First-principles data

[DFT (PBEsol)] Cd2ZnSe3 (I-4m2): theoretical band gap = 0.61 eV [experimental value: Cd2ZnSe3 (alloy, P63mc): band gap 1.99 eV (295 K, photoluminescence)]
[revPBE] La2BiFeO6 (P-6m2): theoretical band gap = 0.00 eV
[MACE-MPA-0 (machine-learned potential)] Al3GaAs4 (P-43m): V/N = 23.5 Å3/atom
[PET-OMat-S (machine-learned potential)] HfZrV2O8 (P422): V/N = 10.6 Å3/atom
[PBE+U] Ni3NF12 (Im-3m): magnetic moment per atom = 0.31 μ_B/atom
[PBE+D3(BJ)] WMo3S8 (Pmm2): cell length a = 3.151 Å, cell length b = 12.10 Å, unit cell dimension c = 5.458 Å, crystallographic density Dx = 5.809 g/cm^3, avg. NN distance rNN = 2.401 Å, distance from tungsten to the closest atom in its first coordination shell = 2.399 Å
[HSE06@PBE] antifluorite K2PtCl6: theoretical lowest direct band-gap energy E_dir = 3.203 eV
[DFT (PBEsol)] CdZnS2 (P3m1), uniaxially strained by +1% along [0001] (remark: without LO-TO splitting): highest optical phonon frequency at Γ = 321 cm⁻¹